Computed values

r2SCAN+rVV10 run on C5H7Cl2N5O in Pnma finished: volume = 10.6 Å³ per atom [observed: volume = 10.86 Å³/atom (100 K, diffraction)]
DFT-r2SCAN run on Ca2BiSbO6 in R3, rhombohedral finished: electron mass (in the ab plane) = 0.80 m_e, electron mass (along c) = 0.56 m_e
r2SCAN+rVV10 run on C17H21BrO in P2_1, monoclinic finished: mean Bader basin volume (C) = 9.2 Å³, mean Bader basin volume (H) = 6.9 Å³, mean Bader basin volume (O) = 13.1 Å³, mean Bader basin volume (Br) = 37.6 Å³
DFT-r2SCAN run on Bi4NbO8Br in Pbcn, orthorhombic finished: electron mass (along a) = 0.25 m_e, electron mass (along b) = 0.25 m_e
DFT-r2SCAN run on Pr2Pt2In in P4/mbm, tetragonal finished: mean Bader charge (Pr) = 1.57 e, mean Bader charge (Pt) = -1.46 e, mean Bader charge (In) = -0.22 e
DFT-r2SCAN run on 6H-perovskite Ba3LaRu2O9 finished: electron density of states mass = 2.8 m_e, effective density of conduction states at 300 K = 1.2e+20 per cm³, distance to the next conduction band of its spin = 0.00 eV, hole mass = 9.1 m_e, hole density of states mass = 6.9 m_e, effective density of valence states at 300 K = 4.6e+20 per cm³
DFT-r2SCAN run on Cu11Mg4O15 in Pm finished: energy above hull = 48 meV/atom, cohesive energy = 4.39 eV/atom, density = 5.74 g/cm³
DFT-r2SCAN run on Sr2NiCu3Ge4 in P-4m2, tetragonal (remark: metallic, and in good metals electrons carry most of the heat) finished: bulk over shear modulus = 2.07, longitudinal sound speed = 4.55 km/s, transverse sound speed = 2.47 km/s, mean sound speed = 2.75 km/s, Debye temperature = 312 K, minimum lattice thermal conductivity = 0.76 W/(m K)
DFT-r2SCAN run on CaAuZn2Sn in I4mm, tetragonal finished: field gradient Vzz (Ca) = 1.83 ×10²¹ V/m², field gradient's asymmetry (Ca) = 0.00, quadrupole coupling size (Ca) = 1.81 MHz, highest NQR line (Ca) = 0.387 MHz, field gradient Vzz (Zn) = -0.92 ×10²¹ V/m², field gradient's asymmetry (Zn) = 0.74
r2SCAN+rVV10 run on Rb2KSbS4 in I-42m, tetragonal finished: electrons per atom (filled shells, Sb 5p) = 2.5, electrons per atom (filled shells, S 3p) = 4.9, band centre from the valence band top (filled shells, S 3p) = -1.08 eV
DFT-r2SCAN run on C40 niobium digermanide finished: volume = 16.2 Å³ per atom
r2SCAN+U run on Mn2Fe(PO4)3 in C2/c, monoclinic finished: effective density of valence states at 300 K = 6e+19 per cm³, distance to the next valence band of its spin = 0.03 eV, distance to the valence top of the other spin = 0.98 eV